compound  symmetry  case  theory  remark  result  measured
tetragonal (P42/nmc) HfO2  -  clamped to the polar phase's (101) plane at +2% biaxial strain, in its own lowest orientation  r²SCAN+rVV10  not checked against measurements; the tetragonal cell is distorted, and is tetragonal only on average  theoretical VBM–CBM gap 5.18 eV  -
HfO2 (polar orthorhombic Pca2₁) doped with Al on 18.8% of the cation sublattice and charge-balanced by vacancies on 4.69% of O sites  -  zero stress, one Hf26Al6O61 special quasirandom structure (SQS)  r2SCAN meta-GGA  not checked against measurements; the polar phase is strongly distorted  theoretical VBM–CBM gap (counting any defect levels) 4.48 eV  -
5-layer stack of WS2 in AbA BcB CaC BcB AbA stacking  -  site order: bottom to top, uppercase = anion  HSE06 on r²SCAN+rVV10 geometries  not checked against measurements  theoretical VBM–CBM gap 1.66 eV  -
layered hexagonal (held flat) Al0.75Sc0.25N with Y on 8.33% of the cation sites  -  clamped to the wurtzite phase's (0001) plane at +3% biaxial strain, one quasi-random Al32Sc12Y4N48 cell  DFT (PBEsol)  the same calculation in HSE06 missed its lab check  theoretical VBM–CBM gap (counting any defect levels) 1.45 eV  -
cubic (B1) Al0.67Sc0.33N with 4.17% cation-site Ti and 4.17% anion-site C substitution  -  zero stress, one Al30Sc16Ti2C2N46 special quasirandom structure (SQS)  HSE06 on r²SCAN+rVV10 geometries  this method missed its lab check  theoretical VBM–CBM gap (counting any defect levels) 1.98 eV  -
w-Al0.75Sc0.25N:Ga with Ga at 8.33% of cation sites  -  (0001) epitaxial film, 0% biaxial strain, alloy modeled by one Al32Sc12Ga4N48 SQS  HSE06 on r²SCAN+rVV10 geometries  this method missed its lab check  theoretical VBM–CBM gap (counting any defect levels) 4.82 eV  -
polar orthorhombic (Pca21) Hf0.5Zr0.5O2 with Mg on 3.12% of the cation sites and compensating vacancies on 1.56% of the O sites  -  (001) film at -3% biaxial strain, one quasi-random Zr16Hf15MgO63 cell, lowest unconstrained path found for polarization reversal in 32 formula units  HSE06 on r²SCAN+rVV10 geometries  -  theoretical VBM–CBM gap (at the transition state) 5.34 eV  -
polar orthorhombic HfO2 (space group Pca2_1) with 3.12% of the cations replaced by Sc and 1.56% of the anions replaced by F  -  zero external stress, single Hf31ScO63F SQS cell, lowest-lying free (unconstrained) switching path found, 32-f.u. cell  HSE06 on r²SCAN+rVV10 geometries  -  theoretical VBM–CBM gap (at the transition state) 6.13 eV  -
(Mg, Hf)-codoped w-GaN with Mg on 8.33% and Hf on 8.33% of cation sites  -  (0001) epitaxial film, 0% biaxial strain, alloy modeled by one Ga40Mg4Hf4N48 SQS  DFT (PBEsol)  the same calculation in HSE06 missed its lab check  theoretical VBM–CBM gap (counting any defect levels) 1.80 eV  -
polar orthorhombic (Pca21) HfO2 with Si on 6.25% of the cation sites  -  +1% biaxial strain relative to the polar phase's (111) plane, lowest-energy orientation for this phase, one Hf30Si2O64 SQS cell  r2SCAN meta-GGA  not checked against measurements  theoretical VBM–CBM gap (counting any defect levels) 4.94 eV  -
In-substituted AlN in the layered hexagonal phase, kept flat, with In at 16.7% cation-site occupancy  -  zero stress, one Al40In8N48 special quasirandom structure (SQS)  HSE06 on r²SCAN+rVV10 geometries  this method missed its lab check  theoretical VBM–CBM gap (counting any defect levels) 3.48 eV  -
Zn-Hf codoped zincblende AlN with 8.33% and 8.33% of the cations replaced, respectively  -  zero stress, one Al40Zn4Hf4N48 special quasirandom structure (SQS)  HSE06 on r²SCAN+rVV10 geometries  this method missed its lab check  theoretical VBM–CBM gap (counting any defect levels) 3.10 eV  -
Hf0.5Zr0.5O2 (polar orthorhombic Pca2₁) doped with Sc on 6.25% of the cation sublattice and charge-balanced by vacancies on 1.56% of O sites  -  +2% biaxial strain relative to the polar phase's (111) plane, lowest-energy orientation for this phase, one Hf15Zr15Sc2O63 SQS cell  HSE06 on r²SCAN+rVV10 geometries  not checked against measurements  theoretical VBM–CBM gap (counting any defect levels) 5.06 eV  -
polar orthorhombic HfO2 (space group Pca2_1) with 12.5% of the cations replaced by La and 6.25% of the anions replaced by F  -  at zero stress, one Hf28La4O60F4 SQS realization, spatially uniform switching, roles of polar and spacer layers exchanged  HSE06 on r²SCAN+rVV10 geometries  another path to the same state is lower  theoretical VBM–CBM gap (at the transition state) 6.23 eV  -
rock salt Ga0.75Sc0.25N with Gd on 12.5% of the cation sites  -  stress-free, one quasi-random Ga30Sc12Gd6N48 cell  DFT-LDA  the same calculation in HSE06 missed its lab check; 4f levels left out  theoretical VBM–CBM gap (counting any defect levels) 1.47 eV  -
rutile TiO2 with 1 Ca for Ti and 1 O vacancy in 16 formula units  -  lowest arrangement found, stress-free, space group Fmm2  DFT-LDA  not checked against measurements; the rutile cell can't hold a distortion that may lower it  theoretical VBM–CBM gap 1.99 eV  -
wurtzite Al0.67Sc0.33N with Mg on 2.08% of the cation sites and Ti on 2.08% of the cation sites  -  stress-free, one quasi-random Al30Sc16TiMgN48 cell, lowest unconstrained path found for polarization reversal in 48 formula units  HSE06 on r²SCAN+rVV10 geometries  -  theoretical VBM–CBM gap (at the transition state) 2.72 eV  -
a (001) superlattice of rutile TiO2 and GeO2  -  7 and 1 cation planes in turn, stress-free, space group C2/m  DFT (PBEsol)  not checked against measurements  theoretical VBM–CBM gap 1.81 eV  -
tetragonal (P42/nmc) Hf0.5Zr0.5O2 with Be on 3.12% of the cation sites and compensating vacancies on 1.56% of the O sites  -  clamped to the polar phase's (111) plane at -2% biaxial strain, in its own lowest orientation, one quasi-random Zr16Hf15BeO63 cell  DFT-LDA  not checked against measurements; the tetragonal cell is distorted, and is tetragonal only on average  theoretical VBM–CBM gap (counting any defect levels) 3.98 eV  -
three-layer WSe2/MoSe2/WSe2 van der Waals heterostructure in the AbA CaC AcA configuration (listed from the bottom up)  -  anion positions in capital letters, lowest plane first, strained to remove the lattice mismatch  HSE06 on r²SCAN+rVV10 geometries  not checked against measurements  theoretical VBM–CBM gap 1.60 eV  -
polar orthorhombic (Pca21) ZrO2 with Ga on 6.25% of the cation sites and compensating vacancies on 1.56% of the O sites  -  (001) film at -2% biaxial strain, one quasi-random Zr30Ga2O63 cell  DFT (PBEsol)  not checked against measurements  theoretical VBM–CBM gap (counting any defect levels) 3.65 eV  -
rock-salt BaO  Fm-3m  -  DD-PBE0 on r²SCAN+rVV10 geometries  -  theoretical VBM–CBM gap 3.90 eV  band gap = 3.95 eV
germanium-doped o-HfO2 (Pbcn), dopant content 18.8% of cation sites  -  zero stress, one Hf26Ge6O64 special quasirandom structure (SQS)  r²SCAN+rVV10  not checked against measurements  theoretical VBM–CBM gap (counting any defect levels) 4.44 eV  -
polar orthorhombic (Pca21) HfO2 with La on 18.8% of the cation sites and compensating vacancies on 4.69% of the O sites  -  stress-free, one quasi-random Hf26La6O61 cell  r²SCAN+rVV10  not checked against measurements; the polar phase is strongly distorted  theoretical VBM–CBM gap (counting any defect levels) 4.06 eV  -